How well do first-principles methods describe Rb2TiSi6O15 (Cc)?

### Volume
| source | value | notes |
|---|---|---|
| DFT-r2SCAN | 14.26 Å³/atom | calculated |
| experiment | 14.15 Å³/atom | diffraction |